Relaxed structures from a DFT study of Na on B's site in BP (F-43m); Na relaxed off the site

They can include metastable forms, forms that only their symmetry keeps from distorting, and reference structures, such as a clean host or a free molecule. Many lattices were held, and may come from another functional.

A supercell with the defect (31 B, 1 Na and 32 P atoms, charge +1, net moment 1 μB), relaxed in r2SCAN:
64
Lattice="0 9.0641 0 -9.0641 0 0 0 0 9.0641" pbc="T T T"
B 0 4.531 0.001
B -4.532 9.063 0.001
Na -0.019 0.045 0.381
P -3.401 1.128 1.129
P -5.631 3.432 1.148
P -1.129 3.399 1.129
P -3.432 5.631 1.148
P -7.934 5.662 1.13
P -5.663 7.932 1.13
P -7.582 1.474 1.435
P -1.462 7.595 1.419
B -2.305 -0.001 2.299
B -4.52 2.262 2.272
B -0.001 2.305 2.301
B -6.801 4.542 2.273
B -2.263 4.52 2.271
B -9.06 6.756 2.3
B -4.542 6.8 2.272
B -6.756 9.058 2.302
P -5.631 1.137 3.441
P -1.125 1.123 3.405
P -7.926 3.433 3.441
P -3.394 3.393 3.406
P -1.139 5.631 3.439
P -5.67 5.669 3.407
P -7.939 7.937 3.406
P -3.433 7.925 3.44
B -6.795 2.269 4.544
B -2.261 2.259 4.533
B -4.532 4.531 4.535
B -6.804 6.803 4.535
B -2.27 6.793 4.543
B 0 9.063 4.538
B 0 4.534 4.557
B -4.533 9.062 4.557
P -7.93 1.133 5.665
P -3.411 1.132 5.656
P -5.663 3.401 5.676
P -1.134 3.41 5.656
P -7.932 5.656 5.66
P -3.403 5.661 5.675
P -5.658 7.931 5.66
P -1.135 7.928 5.665
B -6.78 0.006 6.777
B -9.055 2.288 6.771
B -4.527 2.266 6.802
B -6.798 4.538 6.802
B -2.268 4.525 6.801
B -4.54 6.796 6.802
B -0.008 6.777 6.777
B -2.291 9.053 6.77
P -1.278 1.274 7.762
P -7.812 7.808 7.792
P -5.655 1.13 7.927
P -7.933 3.409 7.928
P -3.412 3.411 7.938
P -5.656 5.655 7.938
P -1.132 5.653 7.927
P -3.411 7.931 7.927
B -6.75 2.312 9.029
B -2.314 6.749 9.029
B -2.284 2.282 9.061
B -4.533 4.533 9.053
B -6.784 6.782 9.062

A supercell with the defect (31 B, 1 Na and 32 P atoms, charge +1, net moment 1 μB), relaxed in r2SCAN:
64
Lattice="0 9.0641 0 -9.0641 0 0 0 0 9.0641" pbc="T T T"
B -6.821 6.814 0.024
Na -0.622 0.679 0.629
P -3.386 1.095 1.115
P -5.612 3.416 1.131
P -1.104 3.39 1.112
P -7.912 5.633 1.142
P -3.41 5.619 1.131
P -5.639 7.907 1.136
P -7.573 1.338 1.332
P -1.266 7.61 1.274
B -4.498 2.247 2.254
B -9.01 2.287 2.297
B -6.769 4.522 2.266
B -2.247 4.504 2.255
B -9.035 6.708 2.31
B -4.516 6.774 2.266
B -6.715 9.025 2.313
B -2.275 8.99 2.283
P -5.614 1.122 3.429
P -1.108 1.095 3.394
P -7.898 3.421 3.431
P -3.381 3.379 3.388
P -1.123 5.618 3.418
P -5.654 5.657 3.407
P -7.923 7.91 3.399
P -3.417 7.906 3.425
B -2.247 2.248 4.506
B -6.773 2.257 4.533
B -9.055 4.546 4.546
B -4.518 4.519 4.526
B -6.791 6.795 4.544
B -2.258 6.774 4.523
B -9.044 9.045 4.529
B -4.54 9.035 4.548
P -3.421 1.122 5.622
P -1.124 3.416 5.619
P -1.129 7.907 5.647
P -7.914 1.121 5.65
P -5.657 3.396 5.665
P -7.926 5.672 5.682
P -3.399 5.657 5.662
P -5.686 7.929 5.694
B -9.023 2.314 6.717
B -2.304 9.026 6.723
B -4.525 2.257 6.781
B -6.79 4.538 6.798
B -2.258 4.522 6.776
B -4.536 6.795 6.799
B -0.016 6.814 6.828
B -6.827 9.063 6.834
P -1.322 1.337 7.58
P -5.643 1.121 7.922
P -7.915 3.395 7.923
P -3.424 3.42 7.906
P -1.134 5.633 7.919
P -5.675 5.672 7.934
P -3.39 7.911 7.93
P -7.968 7.935 7.975
B -6.71 2.314 9.031
B -2.288 2.287 9.017
B -9.042 4.522 9.05
B -2.302 6.708 9.043
B -4.538 4.545 9.063
B -4.521 9.045 9.052

A supercell with the defect (107 B, 1 Na and 108 P atoms, charge +1, net moment 1 μB), relaxed in r2SCAN:
216
Lattice="0 13.5962 0 -13.5962 0 0 0 0 13.5962" pbc="T T T"
B -9.059 0.005 0
B -9.064 9.066 0.001
B -0.002 9.06 0.001
B -11.337 11.34 0.004
Na -0.437 0.36 0.476
P -7.925 1.135 1.133
P -3.404 1.119 1.118
P -5.663 3.4 1.13
P -1.118 3.403 1.118
P -10.144 3.451 1.131
P -12.458 5.671 1.132
P -7.917 5.678 1.134
P -3.399 5.664 1.13
P -10.194 7.931 1.134
P -5.677 7.918 1.135
P -1.134 7.925 1.133
P -3.452 10.142 1.135
P -12.457 10.184 1.132
P -7.93 10.194 1.134
P -10.183 12.459 1.133
P -5.671 12.459 1.133
P -12.123 1.391 1.374
P -1.44 12.076 1.435
B -6.796 0 2.267
B -13.573 2.298 2.294
B -9.047 2.274 2.268
B -4.526 2.263 2.262
B -11.319 4.546 2.265
B -6.792 4.535 2.265
B -2.261 4.527 2.261
B -13.594 6.797 2.266
B -9.059 6.802 2.266
B -4.533 6.793 2.265
B -2.271 9.046 2.27
B -11.327 9.059 2.269
B -6.801 9.06 2.267
B -13.569 11.26 2.324
B -9.057 11.328 2.269
B -4.548 11.32 2.268
B -11.26 13.578 2.319
B -2.306 13.575 2.305
P -10.146 1.137 3.444
P -5.665 1.131 3.399
P -1.119 1.12 3.405
P -12.448 3.434 3.432
P -7.921 3.405 3.402
P -3.394 3.395 3.393
P -10.189 5.673 3.404
P -5.663 5.663 3.4
P -1.13 5.665 3.399
P -12.46 7.925 3.404
P -7.932 7.932 3.402
P -3.405 7.92 3.404
P -10.195 10.196 3.399
P -5.674 10.189 3.405
P -3.442 12.448 3.441
P -12.458 12.462 3.412
P -7.925 12.462 3.404
P -1.136 10.143 3.45
B -11.32 2.269 4.543
B -6.792 2.269 4.532
B -2.263 2.264 4.525
B -9.06 4.535 4.532
B -4.528 4.53 4.528
B -13.595 4.553 4.55
B -11.325 6.801 4.536
B -6.797 6.798 4.532
B -2.266 6.793 4.533
B -9.064 9.065 4.535
B -4.534 9.061 4.533
B -11.324 11.326 4.537
B -6.8 11.327 4.537
B -2.269 11.32 4.547
B -13.59 13.591 4.54
B -4.555 0.001 4.555
B -13.589 9.034 4.562
B -9.034 13.593 4.559
P -12.458 1.135 5.67
P -7.918 1.137 5.676
P -3.4 1.131 5.664
P -10.189 3.406 5.671
P -5.662 3.402 5.662
P -1.13 3.4 5.663
P -12.458 5.677 5.675
P -7.929 5.668 5.666
P -3.4 5.663 5.662
P -10.195 7.935 5.669
P -5.667 7.93 5.667
P -1.136 7.918 5.676
P -12.461 10.193 5.673
P -7.934 10.197 5.669
P -3.406 10.189 5.674
P -10.192 12.463 5.672
P -5.678 12.46 5.678
P -1.133 12.459 5.671
B -11.327 0.001 6.8
B -6.804 -0.001 6.804
B -2.267 0 6.796
B -13.594 2.269 6.795
B -9.058 2.269 6.799
B -4.533 2.269 6.792
B -11.325 4.539 6.798
B -6.796 4.534 6.796
B -2.266 4.535 6.792
B -9.063 6.801 6.798
B -4.532 6.798 6.796
B 0.001 6.804 6.802
B -11.327 9.067 6.804
B -6.8 9.064 6.799
B -2.268 9.059 6.8
B -9.065 11.33 6.804
B -4.538 11.327 6.799
B 0.001 11.328 6.8
P -10.193 1.136 7.929
P -5.676 1.137 7.918
P -1.133 1.135 7.924
P -12.46 3.407 7.924
P -7.93 3.404 7.93
P -3.403 3.405 7.921
P -10.195 5.671 7.933
P -5.667 5.668 7.929
P -1.134 5.677 7.918
P -12.462 7.936 7.933
P -7.933 7.934 7.932
P -3.403 7.931 7.931
P -10.199 10.201 7.937
P -5.67 10.197 7.934
P -1.135 10.194 7.929
P -12.463 12.464 7.931
P -7.935 12.465 7.935
P -3.405 12.461 7.924
B -2.269 2.273 9.048
B -13.591 4.563 9.033
B -4.559 13.593 9.035
B -9.064 0.003 9.063
B -0.001 0.004 9.058
B -11.325 2.272 9.055
B -6.799 2.269 9.058
B -9.063 4.538 9.062
B -4.532 4.534 9.059
B -11.327 6.807 9.064
B -6.799 6.801 9.062
B -2.267 6.801 9.058
B -9.066 9.069 9.066
B -4.535 9.065 9.063
B -0.001 9.066 9.063
B -11.334 11.337 9.07
B -6.805 11.33 9.064
B -2.27 11.328 9.056
P -3.443 1.137 10.147
P -1.132 3.448 10.145
P -12.456 1.137 10.181
P -7.929 1.136 10.192
P -10.194 3.402 10.193
P -5.671 3.405 10.189
P -12.461 5.675 10.19
P -7.933 5.671 10.195
P -3.404 5.672 10.189
P -10.199 7.94 10.198
P -5.669 7.934 10.195
P -1.135 7.93 10.193
P -12.469 10.2 10.197
P -7.938 10.201 10.198
P -3.4 10.196 10.194
P -10.198 12.473 10.198
P -5.673 12.463 10.191
P -1.135 12.459 10.181
B -11.336 0.007 11.335
B -6.8 0.001 11.326
B -13.573 2.327 11.257
B -9.056 2.272 11.325
B -4.542 2.269 11.32
B -11.323 4.542 11.322
B -6.798 4.539 11.324
B -2.265 4.544 11.319
B -13.595 6.802 11.326
B -9.064 6.807 11.326
B -4.536 6.8 11.324
B -11.334 9.073 11.333
B -6.805 9.067 11.326
B -2.27 9.058 11.325
B -9.071 11.337 11.333
B -4.539 11.326 11.323
B -0.005 11.339 11.335
B -2.318 13.578 11.26
P -1.354 1.366 12.144
P -3.428 3.431 12.448
P -10.182 1.137 12.455
P -5.67 1.134 12.457
P -12.456 3.415 12.455
P -7.924 3.407 12.459
P -10.191 5.675 12.46
P -5.674 5.676 12.457
P -1.132 5.671 12.457
P -12.463 7.933 12.462
P -7.934 7.935 12.462
P -3.405 7.925 12.459
P -10.198 10.2 12.468
P -5.674 10.193 12.46
P -1.133 10.183 12.456
P -12.458 12.462 12.455
P -7.932 12.464 12.462
P -3.413 12.462 12.456
B -11.255 2.33 13.569
B -6.795 2.269 13.593
B -2.29 2.293 13.573
B -13.588 4.54 13.588
B -9.032 4.564 13.589
B -4.548 4.55 13.594
B -11.327 6.803 13.594
B -6.802 6.804 13.595
B -2.267 6.797 13.593
B -4.564 9.033 13.588
B -6.801 11.329 13.594
B -2.327 11.258 13.566
B -4.54 13.59 13.589
